crystal, symmetry, case, method, result, experiment
rhombohedral UB (uranium boride), R3̄m, -, r2SCAN meta-GGA, V/N 14.9 A^3/atom, -
monoclinic GdWB₂ (gadolinium tungsten boride), C2/m, -, r2SCAN meta-GGA, maximum local magnetic moment 7.02 Bohr magnetons; magnetization 1.55 T; absolute value of the spin polarization at EF 8 %; ferromagnetic stabilization energy relative to the lowest competing magnetic order 2 meV per magnetic atom, -
monoclinic BaFeC₂O₆, C2/m, -, r²SCAN+U, calculated energy band gap 3.11 eV, -
tetragonal LiBO₂, P4₁2₁2, -, "G₀W₀@r²SCAN, before the exciton", calculated G0W0 band gap without excitonic effects 11.49 eV, -
trigonal RbAg₃HgS₂ (rubidium silver mercury sulfide), P3̄m1, -, r2SCAN meta-GGA, net magnetic moment μ 0.00 Bohr magnetons per atom, -
tetragonal Rb₂FeCl₄ (rubidium iron chloride), I4/mmm, "bands: pbesol, kelvin: 600", PBEsol+DMFT on the frontier bands at 600 K, instantaneous on-site magnetic moment along a single axis from dynamical mean-field theory applied to the frontier bands 3.99 Bohr magnetons, -
trigonal CdO₂H₂, P3̄m1, -, r²SCAN+D4, calculated energy band gap 2.31 eV, "CdO2H2 (P-3m1): band gap = 4.45 eV (nanostructure, 40 nm, optical absorption)"
trigonal CsRbBr (cesium rubidium bromide), P3m1, -, r²SCAN+rVV10, V/N 62.3 A^3/atom, -
irarsite (IrAsS), P2₁3, -, vdW-DF3-opt2, net magnetic moment μ 0.00 Bohr magnetons per atom, -
monoclinic NaTiF₅ (sodium titanium fluoride), P2₁/m, -, r²SCAN+rVV10, modulus of rigidity (G) 19.9 GPa; E 50 GPa, -
hexagonal LiCl (lithium chloride), P6₃/mmc, -, r²SCAN0, ΔHf -2.10 eV/atom, LiCl (Fm-3m): formation enthalpy = -405 kJ/mol (298 K)
rhombohedral Na₂TcI₆ (sodium technetium iodide), R3̄, "u: 3.9, double counting: following, kelvin: 600", PBEsol+DMFT at 600 K with U = 3.9 eV, "DMFT magnetic-ion character of the band-edge states (lesser of the two edge values, 0 if there is no gap or a broad band defines it) 20 %", -